AgCd2GaS4 (Pmn21): theory against experiment

### Band gap
| source | value | notes |
|---|---|---|
| DD-RSH-CAM with spin-orbit coupling, on the r2SCAN structure | 2.81 eV | calculated |
| DFT-PBE | 1.02 eV | calculated |
| DFT-r2SCAN | 1.58 eV | calculated |
| DFT-PBEsol | 1.02 eV | calculated |
| G0W0@PBE, on the r2SCAN structure | 2.13 eV | calculated |
| vdW-DF-cx | 1.03 eV | calculated |
| DFT (LDA) | 0.89 eV | calculated |
| DD-RSH-CAM with spin-orbit coupling | 2.81 eV | calculated |
| G0W0@r2SCAN, plus r2SCAN's shift by spin-orbit coupling, on the r2SCAN structure | 2.40 eV | calculated |
| LC-ωPBE, on the r2SCAN structure | 7.10 eV | calculated |
| GLLB-SC | 2.38 eV | calculated |
| DFT-HSE06 | 2.23 eV | calculated |
| G0W0 with spin-orbit coupling | 2.40 eV | calculated |
| GW (G0W0@r2SCAN) | 2.41 eV | calculated |
| experiment | 2.15 eV | optical gap, orthorhombic, 300 K |
| experiment | 2.28 eV | single crystal, 297 K, optical absorption edge |

### Volume
| source | value | notes |
|---|---|---|
| OFR2 | 23.02 Å³/atom | calculated |
| LAK | 24.64 Å³/atom | calculated |
| SevenNet-l3i5 (machine-learned potential) | 24.21 Å³/atom | calculated |
| vdW-DF3-opt2 | 23.4 Å³/atom | calculated |
| rev-vdW-DF2 | 23.55 Å³/atom | calculated |
| DFT (LDA) | 22.03 Å³/atom | calculated |
| DFT-PBEsol | 22.84 Å³/atom | calculated |
| PBE0 | 23.61 Å³/atom | calculated |
| HISS | 23.3 Å³/atom | calculated |
| optB86b-vdW | 23.44 Å³/atom | calculated |
| DFT-r2SCAN | 23.47 Å³/atom | calculated |
| DFT-PBE | 24.09 Å³/atom | calculated |
| DFT-HSE06 | 23.67 Å³/atom | calculated |
| MS2 | 23.41 Å³/atom | calculated |
| experiment | 23.30 Å³/atom | 293 K, diffraction |

### Density
| source | value | notes |
|---|---|---|
| DFT-r2SCAN | 4.69 g/cm³ | calculated |
| r2SCAN+rVV10 | 4.76 g/cm³ | calculated |
| HSE06+D3 | 4.85 g/cm³ | calculated |
| DFT-HSE06 | 4.65 g/cm³ | calculated |
| DFT-PBE | 4.57 g/cm³ | calculated |
| r2SCANh | 4.7 g/cm³ | calculated |
| DFT-PBEsol | 4.807 g/cm³ | calculated |
| HSEsol | 4.83 g/cm³ | calculated |
| experiment | 4.7557 g/cm³ | orthorhombic, X-ray density |
| experiment | 4.726 g/cm³ | orthorhombic, X-ray density |